| formula | space group | system | functional | remark | result | measured |
|---|---|---|---|---|---|---|
| orthorhombic TiWGe₂Si₂ | F222 | - | AM05 | - | density of states within about 0.2 eV of the Fermi level 0.441 states/eV per atom | - |
| tetragonal ScRuCoP₂ | I4̄m2 | - | PBEsol | - | energy of formation -1.03 eV/atom | - |
| orthorhombic BeZn₂S₃ | Imm2 | - | HSE06 | - | calculated smallest direct gap 4.045 eV | - |
| cubic LiYAuIn | F4̄3m | - | PBEsol | doubtful: the gap is so narrow that the bands may be crossed or inverted | calculated band gap 0.11 eV | - |
| tetragonal Pt₄SeS₃ | I4̄2m | - | SG4 | - | energy of formation -0.33 eV/atom | - |
| orthorhombic Ti₄Co₃Cu | Pmmm | [100], [010] shear strain component = +1.5% | PET-OMat-S (machine-learned potential) | - | energy relative to the unstrained cell 0.588 meV/atom; shear stress 0.927 GPa | - |
| AgAlSeTe | Cc | - | PET-OMAD-S (machine-learned potential) | - | volume 26.9 Å³/atom | - |
| zircon-type ScVO4 | I41/amd | - | SCAN+rVV10 | - | volume 11.7 Å³/atom | volume 11.72 Å³/atom (diffraction) |
| rhombohedral KF₃ | R3̄m | - | TASK | doubtful | mean electron mass 5.11 m_e | - |
| rhombohedral YPd₂Al | R3̄m | - | PBEsol | - | elastic constant C13 71.09 GPa; elastic constant C33 103.9 GPa; elastic constant C44 38.47 GPa; Drude plasma energy (mean over directions) 6.156 eV; Drude plasma energy (in the basal plane) 6.853 eV; Drude plasma energy (along c) 4.445 eV | - |
| orthorhombic HfSn₃O₈ | Pmmm | - | r²SCAN | - | calculated smallest direct gap 2.365 eV | - |
| monoclinic Fe₆Co₄NiPd | C2/m | - | SCAN+rVV10 | - | density of states within about 0.4 eV of the Fermi level 0.671 states/eV per atom; spin polarisation near the Fermi level -62.86 %; largest spin moment on one atom 3.005 μB | - |